Simulation summary

| Formula | Symmetry | System | Functional | Remark | Result | measured |
|---|---|---|---|---|---|---|
| SnCu₂BeSeS₃ | P1 | - | DFT-HSE06 | - | calculated band gap 1.7 eV | - |
| B2 AlPd | - | - | AM05 | - | DOS within ~0.2 eV of EF 0.316 states/eV per atom; mean magnitude of the group velocity on the Fermi surface 10.42 10⁵ m/s | - |
| Ba₂SiS₄ | Ama2 | - | DFT-PBEsol | - | average electron effective mass 0.87 m₀ | - |
| InAl₄As₃Bi₂ | Imm2 | - | DFT-r2SCAN | - | bulk modulus B0 58 GPa | - |
| Ca5MgLa4 | P2/m | - | DFT-r2SCAN | - | DOS within ~0.4 eV of EF 1.211 states/eV per atom; G_VRH 8.91 GPa; VRH Young's modulus 23.42 GPa; maximum zone-centre vibrational frequency of the computational cell 188.5 cm-1; ν (Hill average) 0.315; longitudinal wave velocity of the polycrystalline aggregate 3.133 km/s | - |
| IrSi | P4/nmm | - | HSEsol+SOC | - | lowest q = 0 optical phonon frequency ν_opt (minus sign if imaginary) 92.50 cm-1 | - |
| AgV₅ | Cmmm | - | PET-OMAD-S (machine-learned potential) | - | bulk modulus B0 173 GPa | - |
| SiO₂ | Ibam | (010) plane strained biaxially by -3.6% | non-SCC DFTB (tight binding) | - | volume per atom 12 Å³ per atom | unstrained SiO2 (P3221): volume 13.03 Å³/atom (diffraction) |
| beta-GaS | - | +3% [11-20] uniaxial strain, lateral dimensions fixed | r²SCAN+D3(BJ) | - | lowest q = 0 optical phonon frequency ν_opt (minus sign if imaginary) 18.31 cm-1 | - |
| Ga₃B₂As₅ | I-4m2 | - | PET-MAD-S 1.6 (machine-learned potential) | - | E_f -0.2 eV atom⁻¹ | - |
| HfCuAg3Zn | R3m | - | N12 | - | volume per atom 17 Å³ per atom | - |
| inverse Heusler GaNiFe₂ | - | - | DFT-HSE06 | doubtful: the run may have ended in a false, metastable or unconverged electronic or spin state; without LO-TO splitting | highest Γ-point phonon frequency 275 cm-1 | - |
| Cd2ZrO4 | Imma | on the lattice of Mg2ZrO4 | DFT-r2SCAN | without LO-TO splitting | highest Γ-point phonon frequency 798 cm-1 | - |
| PdV₂BaO₈ | P-3 | - | DFT-r2SCAN | - | volume per atom 14 Å³ per atom | - |
| Ni2PtAl3 | Cmmm | - | DFT-r2SCAN | without LO-TO splitting | highest Γ-point phonon frequency 365 cm-1 | - |
| scheelite-type SrMoO4 | I41/a | - | DFT-r2SCAN | - | volume per atom 15 Å³ per atom | volume 14.55 Å³/atom (diffraction) |
| Tl₂Te | P-3m1 | - | DFT-PBEsol | - | volume per atom 34 Å³ per atom | Tl2Te (C2/c): volume 32.68 Å³/atom (293 K, diffraction) |
| MoSrF₆ | P312 | (11-20) plane strained biaxially by -0.8% | PET-OMat-S (machine-learned potential) | without LO-TO splitting | highest Γ-point phonon frequency 584 cm-1 | - |
| AlRu₅ | P-62m | in the unit cell of Cu₅Al | DFT-PBEsol | - | intrinsic resistivity at 300 K 28 micro-ohm cm | - |
| ordered Ba₀.₂₅Sr₀.₇₅NiSi | I4mm | - | r²SCAN+SOC | - | DOS within ~0.4 eV of EF 0.649 states/eV per atom | - |
| GaTl₂AgF₆ | P-3m1 | - | PET-MAD-S 1.6 (machine-learned potential) | without LO-TO splitting | highest Γ-point phonon frequency 504 cm-1 | - |
| PtSnS₂TeSe | C2/m | - | r²SCAN+D3(BJ) | - | theoretical density 6.703 g cm⁻³; average nearest-neighbor distance ⟨dNN⟩ 2.500 Å; a 11.87 Å; b-axis length 7.553 Å; c lattice constant 8.520 Å; conventional unit cell angle β 130.7 ° | - |
| CdSiS₃ | R-3 | - | rVV10 | - | lowest q = 0 optical phonon frequency ν_opt (minus sign if imaginary) 48.53 cm-1 | - |
| ordered Mg₀.₅Zn₀.₅S | Cm | - | HSEsol | - | calculated band gap 3.8 eV | - |
| HfCdZn | P4/nmm | - | DFT-HSE06 | doubtful: it includes the strain energy of another functional's geometry | E_f -0.1 eV atom⁻¹ | - |
| KNa2Sc3Se6 | Cm | - | DFT-PBEsol | - | static dielectric constant 17 | - |
| In₄Ni₃Cu | Im-3m | - | DFT-PBEsol | - | E_f -0.1 eV atom⁻¹ | - |
| Zn₆Pd₃Nb₂Zr | Imm2 | - | vdW-DF-cx | doubtful: it includes the strain energy of another functional's geometry | E_f -0.3 eV atom⁻¹ | - |
| Zn₂PdY₃ | P4/mmm | - | PET-OMat-S (machine-learned potential) | - | bulk modulus B0 66 GPa | - |
| ZrInAgSe₃ | P2₁/m | - | DFT-PBEsol | without LO-TO splitting | highest Γ-point phonon frequency 230 cm-1 | - |
| WTi₂Zr | P4/mmm | - | PET-OMat-S (machine-learned potential) | - | lowest q = 0 optical phonon frequency ν_opt (minus sign if imaginary) 93.58 cm-1 | - |
| BiBaAsO₆ | P312 | in the unit cell of SrBiAsO₆ | DFT (LDA) | - | static dielectric constant 13 | - |